Computed values

## MgHgH3F [Amm2], at 4 GPa
DFT (PBE) results
average volume per atom: 11.5 A^3/atom

## HfZr3O8 [P-4m2, #115]
PET-OMAD-S (machine-learned potential) results
average volume per atom: 11.0 A^3/atom

## carborundum (SiC) [P3m1, #156]
DFT (PBE) results
average volume per atom: 10.5 A^3/atom
expt.: SiC (R3m): volume = 10.33 Å³/atom (diffraction)

## calcium nitride chloride (Ca2NCl) [R-3m, #166]
DFT (PBEsol) results
average volume per atom: 18.5 A^3/atom

## rutile-type silicon(IV) oxide
RPBE results
average volume per atom: 8.2 A^3/atom
expt.: volume = 7.76 Å³/atom (diffraction)

## vacancy-ordered double perovskite cesium chlorostannate, -2% equibiaxial strain in (001)
DFT (PBEsol) results
average volume per atom: 30.1 A^3/atom
expt.: unstrained Cs2SnCl6 (Fm-3m): volume = 30.77 Å³/atom (diffraction)

## zirconium(IV) silicate (ZrSiO4) [P-4m2, #115]
MACE-MPA-0 (machine-learned potential) results
average volume per atom: 10.6 A^3/atom
expt.: ZrSiO4 (I41/amd): volume = 10.95 Å³/atom (diffraction)

## Ge5Si7 [P3m1, #156], -0.5% equibiaxial strain in (10-10)
PET-OMat-S (machine-learned potential) results
average volume per atom: 21.5 A^3/atom

## In6P5As [P-4m2, #115]
SevenNet-0 (machine-learned potential) results
average volume per atom: 26.9 A^3/atom

## Ti6GaPb [P-6m2, #187], +3% uniaxial strain parallel to [11-20]
DFT (r2SCAN) results
average volume per atom: 17.5 A^3/atom

## TiPbCSn [P3m1, #156], pressure: 4 GPa
MACE-MPA-0 (machine-learned potential) results
average volume per atom: 20.3 A^3/atom

## Sc4CdSnC2 [P-6m2, #187]
DFT (PBE) results
average volume per atom: 18.5 A^3/atom

## Y2Ga2AlInN6 [P1], -0.75% uniaxial strain along [001]
PET-OMAD-S (machine-learned potential) results
average volume per atom: 13.6 A^3/atom

## PSN (Pb2ScNbO6) [P4/mmm, #123]
MACE-MPA-0+D3(BJ) (machine-learned potential) results
average volume per atom: 13.7 A^3/atom

## NiCuAl4 [P4/mmm, #123]
SevenNet-l3i5 (machine-learned potential) results
average volume per atom: 15.9 A^3/atom

## ScGaAl2P4 [P4/mmm, #123]
DFT (r2SCAN) results
average volume per atom: 17.0 A^3/atom

## CdHg4S5 [I-4m2, #119]
DFT (LDA) results
average volume per atom: 24.7 A^3/atom

## Cs2PtAuO6 [Fm-3m, #225]
DFT (PBE) results
average volume per atom: 15.4 A^3/atom

## SiMoTa2O8 [P-4m2, #115]
PET-OMat-S (machine-learned potential) results
average volume per atom: 10.6 A^3/atom

## Co [Fm-3m]
DFT (PBEsol) results
average volume per atom: 10.4 A^3/atom
expt.: volume = 11.17 Å³/atom (diffraction)

## Mg4S3Te [Cm]
DFT (PBEsol) results
average volume per atom: 24.9 A^3/atom

## SnRuAs2 [R3m], at 2 GPa
DFT (PBEsol) results
average volume per atom: 23.0 A^3/atom

## AuCu2 [P-3m1], -3% uniaxial strain along [0001]
PET-OMAD-S (machine-learned potential) results
average volume per atom: 13.5 A^3/atom

## Ba3PbNb2O9 [P63/mmc, #194], +1% equibiaxial strain in (0001)
PET-OMAD-S (machine-learned potential) results
average volume per atom: 16.7 A^3/atom